Co7Cu3 [Amm2], +1% uniaxial strain along [010] by PBEsol -> lattice parameter a 4.002 Å, lattice constant b 2.479 Å, cell parameter along the c axis 21.55 Å, mass per unit volume 9.370 g/cm³, average nearest-neighbor distance ⟨dNN⟩ 2.443 Å, shortest bond length from Co to its first coordination sphere 2.417 Å
spinel Ga2CdO4, -1% uniaxial strain along [110] by HSE06@PBE -> computed Eg (direct) 3.068 eV; vs experiment: unstrained Ga2CdO4 (Fd-3m): band gap 3.5 eV (powder, diffuse reflectance)